Computed values

TiVO4 (I-4m2), at 16 GPa
functional: PBE
electronic density of states near the Fermi level (within about 0.2 eV): 0.427 states/eV per atom
degree of spin polarisation around EF: 87.28 %
largest single-site spin moment (m_max): 0.964 μ_B

Ta2Zr2CN3 (P4/mmm), at 8 GPa
functional: r2SCAN
calculated energy gap: 0.00 eV

BiAuSe2 (No. 156)
functional: PBEsol
a-axis lattice constant: 4.315 Å
c-axis length: 7.110 Å
theoretical density: 8.167 g cm⁻³
average nearest-neighbor distance: 2.697 Å

WSnO5 (No. 51), -2.4% biaxial strain parallel to (001)
functional: rev-vdW-DF2
longest O bond length in the first coordination shell: 2.195 Å
ε⊥ (normal to the (001) plane): 5.641 %

Cd4Se3Te (No. 156)
functional: LDA
cell volume per atom: 29.0 Å³/atom

rhombohedral perovskite cesium tribromogermanate, strained +0.75% in shear between [0001] and [11-20]
functional: LDA
hole effective mass mh* harmonically averaged over directions: 0.062 mₑ

CsCuO (I4/mmm)
functional: r2SCAN
formation energy per atom: -1.09 eV/atom

SrAl2Si2 (P-3m1), at 6 GPa
functional: PET-OMAD-S (machine-learned potential)
cell volume per atom: 20.3 Å³/atom

CaMnSO2 (P4/mmm), at 4 GPa
functional: LDA
change in cell volume: -2.679 %

zinc monoxide (No. 136)
functional: r2SCAN
a-axis lattice constant: 5.513 Å
c-axis length: 3.249 Å
theoretical density: 5.474 g cm⁻³
average nearest-neighbor distance: 1.939 Å
experiment: ZnO (P63mc): density 5.66 g/cm³ (300 K)

FeNi2 (I4/mmm)
functional: EAM (force field)
Hill-averaged shear modulus GH: 64.88 GPa
Young's modulus (Voigt–Reuss–Hill average): 170.6 GPa
elastic constant C11: 273.9 GPa
elastic constant C12: 51.71 GPa
elastic constant C13: 136.8 GPa
elastic constant C33: 181.3 GPa

Ta2LiKO6 (No. 146), +2.4% biaxial strain parallel to (0001)
functional: HSE06@PBE
calculated minimum direct energy gap: 4.473 eV

InNiCo (No. 156), +3% biaxial strain parallel to (0001)
functional: PBEsol
net magnetic moment μ: 0.40 Bohr magnetons per atom

ZnMgO2 (No. 12)
functional: r2SCAN
calculated energy gap: 2.95 eV
experiment: Mg0.5Zn0.5O (alloy): band gap 4.5 eV (film, metastable solid solution)

PtTiRb4Cl12 (No. 164)
functional: PET-MAD-S 1.6+D3(BJ) (machine-learned potential)
minimum optical phonon frequency ω_min at the Γ point (imaginary modes negative): 21.44 1/cm

GaP (I4mm), at 1.5 GPa
functional: optB88-vdW
minimum optical phonon frequency ω_min at the Γ point (imaginary modes negative): 193.2 1/cm

Sn5CdO6 (No. 99)
functional: PBE+D3(BJ)
theoretical density: 6.299 g cm⁻³
average nearest-neighbor distance: 2.232 Å
a-axis lattice constant: 3.889 Å
c-axis length: 13.98 Å
average of the 4 shortest interatomic distances from the Cd site: 2.203 Å

TaK2PO6 (No. 225)
functional: r2SCAN
calculated energy gap: 3.33 eV

WHfO4 (No. 4), +3.6% strain applied along the [100] axis
functional: PET-OMAD-S (machine-learned potential)
E_strained − E_unstrained: 8.285 meV atom⁻¹
uniaxial stress σ (positive in tension): 7.177 GPa

ZrHfCN (Cm), +3% biaxial strain in the (010) plane
functional: r2SCAN
a-axis lattice constant: 11.14 Å
unit-cell parameter b: 3.216 Å
c-axis length: 5.819 Å
theoretical density: 9.568 g cm⁻³
average nearest-neighbor distance: 2.310 Å
shortest bond length from Zr to its first coordination sphere: 2.307 Å

MoNbN2 (No. 164), -1.5% strain applied along the [0001] axis
functional: PET-OMAD-S (machine-learned potential)
E_strained − E_unstrained: 4.473 meV atom⁻¹
uniaxial stress σ (positive in tension): -9.244 GPa

cubic RbNiF3 (Pm-3m)
functional: PBE
bulk modulus: 74 GPa

Co2RhRu (No. 156), +1.5% biaxial strain parallel to (0001)
functional: PBE
net magnetic moment μ: 0.79 Bohr magnetons per atom

cubic calcium zirconium trioxide
functional: PBE
remark: doubtful
hole effective mass mh* harmonically averaged over directions: 1.277 mₑ

Ni4B3 (C2/c)
functional: PBE
a-axis lattice constant: 6.375 Å
unit-cell parameter b: 4.895 Å
c-axis length: 7.847 Å
theoretical density: 7.413 g cm⁻³
average nearest-neighbor distance: 1.987 Å
cell angle beta (conventional cell): 102.1 deg
experiment: a = 6.428, b = 4.88, c = 7.819 Å (crystal structure refinement, on the paper's own axes), density 7.43 g/cm³ (monoclinic, theoretical density)

wurtzite CdTe (P63mc), +2.25% shear strain between [0001] and [1-100]
functional: Stillinger-Weber (force field)
E_strained − E_unstrained: 0.770 meV atom⁻¹
shear component of the stress tensor: 0.316 GPa

ScNbSn4 (I422)
functional: PET-OMat-S (machine-learned potential)
cell volume per atom: 24.0 Å³/atom

Al2NiTi (No. 156)
functional: PBE
ħω_p (directional average): 1.555 eV
free-carrier plasma energy in the ab plane: 1.522 eV
direction-averaged ρλ: 38.69 10⁻¹⁶ Ω m²
in-plane ρλ product: 41.77 10⁻¹⁶ Ω m²
ρ0 × λ (∥ c): 33.72 10⁻¹⁶ Ω m²

Zn2CdO3 (No. 8), +1.5% strain applied along the [100] axis
functional: PBE
cell volume per atom: 13.8 Å³/atom

Zn4MgO5 (No. 160)
functional: PBE
formation energy per atom: -1.69 eV/atom

As4O4SeTe (No. 12)
functional: PBE
average of the 4 shortest interatomic distances from the As site: 2.259 Å

CuMgO2 (No. 187)
functional: SevenNet-l3i5 (machine-learned potential)
formation energy per atom: -1.56 eV/atom